* rutile tin(IV) oxide, -1% (001) biaxial strain: PBEsol strain perpendicular to the (001) plane 0.742 %
* InGaP2 (Pmn21): HSE06@PBE calculated Eg 1.86 eV; vs experiment: InGaP2 (alloy, F-43m): band gap = 1.9 eV (295 K)
* Pt5Ge2Si3 (C2/m): PBEsol calculated density 12.45 g cm⁻³, average nearest-neighbour interatomic distance 2.435 Å, unit-cell edge length a 13.10 Å, cell length b 3.844 Å, lattice constant c 6.846 Å, interaxial angle β in the conventional cell 111.2 degrees
* MnBiO4 (Cmcm): PBEsol formation energy per atom -1.33 eV/atom
* SrHgPBr (Pmm2), -2% [010] uniaxial strain: HSE06@PBE calculated Eg 0.89 eV
* GaAl2N3 (P3m1), +0.5% (0001) biaxial strain: PBEsol harmonic mean of the directional hole effective masses 0.727 mₑ, energy relative to the unstrained structure 0.685 meV per atom, average in-plane stress (tensile positive) 2.195 GPa
* SnGe3 (P3m1), +0.5% (11-20) biaxial strain: SevenNet-l3i5 (machine-learned potential) energy relative to the unstrained structure 0.337 meV per atom, average in-plane stress (tensile positive) 0.403 GPa
* AgCuCr2O4 (C2/m), +4.5% shear, axes [100] and [010]: PBE+rVV10L+U largest atomic spin magnetic moment 2.918 Bohr magnetons
* Ga3Al2Sb5 (R3m): r2SCAN formation energy per atom -0.25 eV/atom
* GePb3C6 (R3m): r2SCAN+rVV10 density of states within about 0.2 eV of the Fermi energy 0.181 states/eV per atom
* ZrTeO4 (Cmmm): MACE-MPA-0+D3(BJ) (machine-learned potential) lowest ω_opt(Γ) (< 0 if imaginary) -218.0 1/cm
* ruthenium tetraoxide (C2/c), +0.75% (100) biaxial strain: HSEsol calculated lowest direct bandgap 3.580 eV
* Sb (Pm-3m): PBEsol B0 64 GPa; vs experiment: Sb (R-3m): bulk modulus = 40.4 GPa (piston-cylinder compression)
* Cd3MnAs2I2 (P3m1), ferromagnetic configuration: PBEsol unit-cell edge length a 4.461 Å, lattice constant c 14.82 Å, calculated density 5.175 g cm⁻³, average nearest-neighbour interatomic distance 2.611 Å
* Au2AgSn (P-6m2), +2% biaxial (0001) strain at constant perpendicular cell length: LAK density of states within about 0.2 eV of the Fermi energy 0.495 states/eV per atom
* TiV4Si3 (I4/mcm), -1.5% (001) biaxial strain: SevenNet-0 (machine-learned potential) volume 13.2 Å³/atom
* lithium orthophosphate (I4/mmm): r2SCAN me* 1.04 mₑ
* Hf3ZrC2N2 (P4mm): PBE density of states within about 0.2 eV of the Fermi energy 0.203 states/eV per atom
* PtIrSi (F-43m): optB88-vdW (remark: doubtful: it includes the strain energy of another functional's geometry) formation energy per atom -0.57 eV/atom
* In3PAsSb (Cm): SevenNet-0 (machine-learned potential) GH 14.91 GPa, VRH-averaged elastic modulus E 39.99 GPa, ν (Hill average) 0.341, Vickers hardness (empirical model) 2.252 GPa, longitudinal sound velocity vl (polycrystalline) 3.456 km/s, aggregate shear-wave velocity VS 1.697 km/s
* elemental bismuth (P4/nmm), at p = 4.5 GPa: r2SCAN density of states within about 0.2 eV of the Fermi energy 0.516 states/eV per atom, avg. Fermi velocity vF 14.52 10⁵ m/s
* LaVSe4 (P-6m2): LDA net magnetization 0.34 μB/atom
* Pb3SeTe2 (P-6m2): PBEsol volume 32.0 Å³/atom
* Sn4SiSe10 (P-3m1): PBE+D3(BJ) formation energy per atom -0.34 eV/atom
* PbSn4Se5 (I4/mmm): PBEsol formation energy per atom -0.46 eV/atom
* SrAl2TiO6 (P4/mmm): MACE-MPA-0 (machine-learned potential) (remark: without LO-TO splitting) highest Γ-point phonon frequency 875 1/cm
* Pb2TiRuO6 (P4/mmm): r2SCAN (remark: doubtful) net magnetization 0.20 μB/atom
* TiMoSe4 (P-3m1): rev-vdW-DF2 volume 21.1 Å³/atom
* Mn2Fe2CoNi3 (P4mm): PBE (remark: doubtful) density of states within about 0.2 eV of the Fermi energy 1.888 states/eV per atom, spin polarization near the Fermi level -4.54 %, largest atomic spin magnetic moment 1.397 Bohr magnetons
* InYTe3 (Cc): PBE mean distance between the yttrium site and the 5 closest atoms 3.116 Å
* Ti3MoSi3Ge (Pm), [100] axis strained by -3%, remaining dimensions unchanged: LDA density of states within about 0.2 eV of the Fermi energy 0.577 states/eV per atom
* MnFe3Pt2Ni2 (Pmmm): PBEsol density of states within about 0.2 eV of the Fermi energy 0.989 states/eV per atom, spin polarization near the Fermi level -41.99 %, largest atomic spin magnetic moment 3.064 Bohr magnetons